Task: estimate the r2SCAN result for a niobium-on-tungsten substitution in MoPt2-type Pt2W (site fraction 1/9).
Answer: electronic density of states near the Fermi level (within about 0.4 eV) 0.491 states/eV per atom

Task: estimate the LDA result for an antimony-on-arsenic substitution in orthorhombic In2PAs (Pmn21) (site fraction 1/8).
Answer: calculated E_LUMO − E_HOMO 0.106 eV

Q: What does LDA give for an isolated sheet of SnSSe?
A: The electron band mass is 0.32 mₑ.

Task: estimate the r2SCAN result for an antimony-on-arsenic substitution in rock-salt tin arsenide (Sb doping level: 12.5%).
Answer: length of lattice vector a 5.803 Å, average distance from the dopant site to its 6 nearest neighbors 2.959 Å and relative change in volume per atom 2.779 %

Task: estimate the LDA result for an aluminum-on-magnesium substitution in rhombohedral Sn2CdMgO6 (R3) (site fraction 1/4).
Answer: calculated widest DOS gap near the Fermi level EF 1.408 eV and calculated E_LUMO − E_HOMO 0.000 eV

Q: What does PBE give for hexagonal In2Na (10-11) (P6/mmm) (d_slab = 5.5 Å)?
A: The specific surface energy is 0.33 J/m2.

Task: estimate the r2SCAN result for tetragonal Ru2NbTi (110) (P4/mmm) (d_slab = 4.3 Å).
Answer: work function φ 4.34 eV

Task: estimate the PET-OMat-S (machine-learned potential) result for a niobium-on-tin substitution in monoclinic SnTiS2Se2 (P2/m) (site fraction 1/4) (remark: doubtful: it includes the strain energy of another functional's geometry).
Answer: substitution energy -1.80 eV

Q: What does rev-vdW-DF2 give for a neutral selenium-on-tellurium antisite defect in hexagonal Ga2TeSe (P63mc) (32-atom host supercell)?
A: The calculated widest DOS gap near the Fermi level EF is 0.304 eV and the calculated E_LUMO − E_HOMO is 0.304 eV.
Experimentally, GaTe0.5Se0.5 (alloy, monoclinic, C2/m) has a band gap of 1.8 eV (nanostructure, photoluminescence).

Task: estimate the r2SCAN+rVV10 result for P substituting for B in Ni2B (I4/mcm) (1 in 8).
Answer: electronic density of states near the Fermi level (within about 0.4 eV) 0.595 states/eV per atom

Task: estimate the PW91 result for CdHgS2 (P3m1) (remark: doubtful: it includes the strain energy of another functional's geometry).
Answer: E_f -0.37 eV/atom

Q: What does rSCAN give for a neutral aluminum-site vacancy (site 2 of 2) in orthorhombic Al3In3Sc2N8 (Cmm2) (32-atom host supercell)?
A: The total magnetic moment per cell is 2.999 μ_B and the largest on-site spin moment is 0.529 μ_B.